Calculated properties

Bi6WO12 in R-3 | r²SCAN+rVV10 | me* 1.12 m_0
copper indium germanide Cu6InGe in Pmm2, no. 25 | r²SCAN | net spin moment 0.0 Bohr magnetons per atom
Zn2GeS4(001) in I-4, no. 82 | r²SCAN | ΔE_ads of undissociated H2 at the r²SCAN level -0.07 eV
Re-Co-Al compound ReCo5Al4 in P4/mmm, no. 123 | r²SCAN | density ρ 8.40 g/cm³ | energy relative to competing phases 41 meV/atom | crystal binding energy relative to isolated atoms 4.94 eV per atom | D(EF) 0.38 per eV per atom
Na2SiO3 in Cmc21 | DD-r²SCANH | theoretical bandgap 8.4 eV
CaSeO3 in P21/c, (100) surface | r²SCAN | ionisation energy 6.3 eV
strontium iron oxide Sr2Fe2O5 in Fmmm, no. 69 | r²SCAN | density ρ 4.98 g/cm³ | energy relative to competing phases 29 meV/atom | crystal binding energy relative to isolated atoms 5.37 eV per atom
La-Mg-Ru compound LaMg3Ru in P21/m, no. 11 | r²SCAN | E_f -0.1 eV per atom
zirconium nitride Zr4N3 in C2/m, no. 12, (31-1) surface plane | r²SCAN | vacuum work function 2.8 eV
CaLaCrVO6 in Pc, no. 7 | r²SCAN+U | density ρ 5.55 g/cm³ | energy relative to competing phases 11 meV/atom
Ba3Sn2 in P4/mbm, (111) surface | r²SCAN+rVV10 | vacuum work function 2.5 eV
gallium aluminum oxide Ga4Al2O9 in P-3c1, no. 165 | r²SCAN | E_f -2.5 eV per atom
Li-Ni-Cu compound LiNiCu2 in Cmmm, no. 65 | r²SCAN | V/N 11 Å3/atom
Ta-Al compound Ta6Al7 in R-3m, no. 166, pH: 7 | a Pourbaix diagram (r²SCAN, with tabulated energies of ions and oxides) | ΔG_pbx (pH 7, 1.23 V) 8.76 eV per atom | atomic fraction lost to dissolution or gas evolution at pH 7 and 1.23 V (excluding O and H) 0.00 % | V(O-containing solid products)/V(parent) at pH 7, E = 1.23 V 2.0
Ba7SrRu16O48 in P-31m | r²SCAN | elastic shear modulus 38 GPa | Young's modulus 101 GPa
Pa-Cu-Ga compound PaCu2Ga2 in I4/mmm, no. 139 | r²SCAN | density ρ 9.93 g/cm³ | energy relative to competing phases 7 meV/atom | crystal binding energy relative to isolated atoms 4.27 eV per atom | D(EF) 0.54 per eV per atom
lanthanum rhodium antimonide La5RhSb2 in Pnma, no. 62, (011) surface plane | r²SCAN (remark: on (011)) | kinetic barrier to dissociative adsorption of H2O gas with the r2SCAN meta-GGA 0.00 eV
barium nickel zirconium oxide Ba24NiZr5O36 in P-3, no. 147, (11-20) surface plane, spin-paired calculation | r²SCAN | ionisation energy 3.4 eV
Cr5Te4Se4 in C2/m, no. 12 | r²SCAN | net spin moment 1.1 Bohr magnetons per atom
platinum telluride Pt2Te in P63/mmc, no. 194 | r²SCAN | elastic shear modulus 48 GPa | Young's modulus 132 GPa
rhodium tin telluride RhSnTe in Pbca, no. 61 | HSE06 | theoretical bandgap 0.4 eV
rubidium gold iodide Rb3Au3I8 in C2/c, no. 15 | r²SCAN+rVV10 | K0 15 GPa
strontium tungsten nitride SrWN3 in C2/c, no. 15 | r²SCAN+rVV10 | V/N 16 Å3/atom
tantalum tungsten telluride TaWTe4 in Pmn21, no. 31 | r²SCAN+D4 | layer exfoliation energy 20.0 meV/Å² | monolayer ionization potential 4.913 eV | total magnetic moment per area of an isolated single layer 0 μB per nm² | theoretical bulk-to-monolayer band-gap widening 0.00 eV | work function difference ΔΦ between the two faces of a free-standing layer 0.01 eV